* Cu(NO3)2 (space group #88): r²SCAN+U+rVV10 incompressibility 7 GPa
* Li2Si6O13 (space group #14): r²SCAN volume per atom 12.8 Å³/atom
* FeCo3Ga4 (space group #229): r²SCAN incompressibility 144 GPa
* MnHfO3 (space group #161), (01-15) surface: r²SCAN+U (remark: may be polar) surface energy γ 1.62 J/m^2
* CaWO4 (space group I41/a), (112) surface: r²SCAN surface energy γ 0.67 J/m^2
* NaCdInI3Br (space group #62): HSE06 theoretical bandgap energy 2.69 eV
* Mg2Cu3Si (space group #194), (20-23) surface: r²SCAN surface energy γ 1.44 J/m^2
* Cu12Si (space group #204): r²SCAN crystallographic density Dx 8.56 g cm⁻³, decomposition energy ΔEd (compound minus competing phases) 78 meV per atom, energy of cohesion 3.90 eV per atom, density of states at the Fermi level 0.30 per eV per atom
* ZrNbN2 (space group #129), (110) surface: r²SCAN surface energy γ 1.37 J/m^2
* Ba15LaAcSn15O48 (space group P1): B3LYP volume per atom 14.9 Å³/atom
* Sr2ScNbO6 (space group #14): r²SCAN ΔEf -3.42 eV per atom
* Sr3Pd4H12 (space group #229): r²SCAN volume per atom 11.0 Å³/atom
* CsKLa2Mg8Al8N16 (space group I4/m), no spin: r²SCAN shear modulus 82.1 GPa, elastic modulus 203 GPa
* Hf13C8P3S3 (space group P3m1): r²SCAN volume per atom 15.1 Å³/atom
* La4CuAl3O12 (space group P21/c): r²SCAN net magnetization 0.00 μ_B/atom
* Ca3Ge2S2 (space group #166), neutral V_S center, sulfur-rich environment: r²SCAN formation energy 5.26 eV
* SnO2 (space group P21/c), (011) surface, slab: large: the study of adsorption in HSE06 (starting from r²SCAN's structures) ΔE_ads(OH) at the HSE06 level 1.46 eV
* Be12GeSi8B3C9N3 (space group P63cm): r²SCAN net magnetization 0.00 μ_B/atom
* Ca6SnO8 (space group #194): HSE06 ΔEf -2.74 eV per atom
* Al2TiO5 (space group #15): r²SCAN volume per atom 9.4 Å³/atom
* Cu3ZnGa2Si5AsP12 (space group P1): r²SCAN crystallographic density Dx 3.69 g cm⁻³, decomposition energy ΔEd (compound minus competing phases) 25 meV per atom, energy of cohesion 3.87 eV per atom
* Tl2Ba2HfNb2O10 (space group #63): r²SCAN theoretical Eg (direct) 3.14 eV
* Mo3N4 (space group P63/m), (10-10) surface: r²SCAN surface energy γ 1.63 J/m^2
* MgSiN2 (space group #166): HSE06 theoretical Eg (direct) 6.73 eV [experiment: MgSiN2 (Pna21): smallest direct gap 6.35 eV (film, optical transmittance)]